Computed values

Within DFT (LDA), trigonal CrSSe [P3m1] (biaxially strained by -1.5% in the (0001) plane) is found to have a net spin moment of 0.7 μB per atom.
Within DFT (r2SCAN), tetragonal Ta-Co-Al compound TaCo2Al [P4/mmm] is found to have a net spin moment of 0.5 μB per atom. Experimentally, TaCo2Al (Fm-3m) has a saturation moment per atom of 0.375 μB.